Computed values

At the r2SCAN level, the Re<sub>Pd</sub> defect in fcc Pd (12.5% Re doping) (remark: doubtful) shows a net spin moment of the cell of 1.781 μB.
According to r2SCAN, the (001) face of CoGe<sub>2</sub>Y in #63 (6.1 Å slab) (remark: doubtful: it includes the strain energy of another functional's geometry) has a surface energy of 1.23 J/m².
According to WC, Al<sub>2</sub>Au<sub>6</sub>Cu in #69 has a density of states within about 0.2 eV of the Fermi level of 0.286 states/eV per atom.
According to r2SCAN0, CdMgTe<sub>6</sub>Zn<sub>4</sub> in #156 has a theoretical widest gap near the Fermi level of 2.853 eV and a theoretical gap between filled and empty levels of 2.853 eV.
As measured, undoped InO3Y (P63cm) has a band gap of 3.8 eV (powder, diffuse reflectance edge). According to HSE06, the Pd<sub>In</sub> defect in h-InO<sub>3</sub>Y (site fraction 1/6) has a theoretical widest gap near the Fermi level of 2.096 eV, a theoretical gap between filled and empty levels of 2.096 eV, a net spin moment of the cell of 1 μB and a largest spin moment on one atom of 0.601 μB.
At the r2SCAN level, the In<sub>Al</sub> defect in Al<sub>2</sub>Sc<sub>9</sub>Zr in #123 (site fraction 1/4) shows a density of states within about 0.4 eV of the Fermi level of 1.254 states/eV per atom.
At the MACE-MPA-0 (machine-learned potential) level, a neutral O interstitial in CuI3 in P-1 (32-atom cell, Cu-rich) (remark: doubtful: it relaxed to a cell whose proportions differ from the given one's by over 8%) shows a formation energy of -0.19 eV.
At the HSE06 level, MgTeO4 in P2/c shows a lattice constant a of 4.688 Å, a lattice constant b of 5.589 Å, a lattice constant c of 5.019 Å, a density of 5.461 g/cm³, a mean distance to the nearest neighbour of 1.905 Å and a mean distance from Te to its 6 nearest neighbours of 1.932 Å.
At the r2SCAN+rVV10 level, the Ba<sub>i</sub>[0] defect in BaMnO<sub>6</sub>W in #149 (27-atom supercell, referenced to the pure elements) shows a formation energy of -2.22 eV.
According to SOGGA11, the Ca<sub>Sr</sub> defect (4-fold site) in HfO<sub>3</sub>Sr in #63 (site fraction 1/8) has a substitution energy of 0.11 eV.
At the PBEsol level, the Ir<sub>Ca</sub>[0] defect in Ca<sub>2</sub>Ga<sub>4</sub>Ir<sub>3</sub>Zn in #115 (periodic cell with 30 atoms) shows a density of states within about 0.4 eV of the Fermi level of 0.460 states/eV per atom.
According to HSE12s+SOC, Ag<sub>4</sub>Au<sub>3</sub>Mg<sub>2</sub> in #12 has a theoretical band gap of 0.00 eV.
According to PBEsol, the Sb<sub>Ge</sub> defect (9-fold site) in Ge<sub>3</sub>Sr<sub>5</sub> in #140 (site fraction 1/12) (remark: doubtful: it relaxed to a cell whose proportions differ from the given one's by over 8%) has a substitution energy of -0.81 eV.
At the PBEsol level, Br<sub>4</sub>ClCs<sub>2</sub>In in #107 shows a highest zone-centre vibration of the computed cell of 300.4 cm⁻¹ and an energy of mixing from Cs2InCl5 and Cs2InBr5 in the I4mm structure of 1.101 meV/atom.
According to PBEsol, Fe2NiB2 in Immm has a density of states within about 0.4 eV of the Fermi level of 0.673 states/eV per atom, a spin polarisation near the Fermi level of -37.88 %, a largest spin moment on one atom of 1.782 μB and an energy of mixing from Fe3B2 and Ni3B2 in the Immm structure of -39.30 meV/atom.
At the HSE06 level, the V<sub>B</sub>[0] defect in BFeIr in #43 (24-atom supercell, referenced to the pure elements) (remark: doubtful: it includes the strain energy of another functional's geometry) shows a formation energy of 1.23 eV.
At the BLYP level, the (11-20) face of CuNi<sub>2</sub>Ru in #160 (6.4 Å slab) (remark: doubtful) shows a magnetic moment of 0.35 μB per atom.
According to HSE12s, AlCdSbSe in #160 has a theoretical band gap of 1.28 eV.
At the LDA level, the (110) face of CdPo in #216 (14.2 Å slab) (remark: doubtful: it includes the strain energy of another functional's geometry) shows a surface energy of 0.29 J/m².
At the vdW-DF2 level, Ge<sub>2</sub>NiPtRh<sub>2</sub> in #115 shows a density of states within about 0.4 eV of the Fermi level of 0.523 states/eV per atom and an energy of mixing from RhPtGe and RhNiGe in the F-43m structure of 9.942 meV/atom.
According to PBEsol, S<sub>3</sub>SeTe<sub>2</sub>Y<sub>4</sub> in #5 has a volume of 29.6 Å³ per atom.
At the PET-MAD-S 1.6 (machine-learned potential) level, the (0001) face of Ir in #194 (4.4 Å slab) shows a surface energy of 2.45 J/m².
According to rVV10, a freestanding sheet of NbTe<sub>6</sub>Zr<sub>2</sub> in #12 (1 ML) has a density of states within about 0.2 eV of the Fermi level of 0.573 states/eV per atom.
At the PET-OMat-S+D3(BJ) (machine-learned potential) level, a freestanding sheet of Ga<sub>4</sub>S<sub>3</sub>Se in #12 (1 ML) shows a formation energy of -0.62 eV per atom.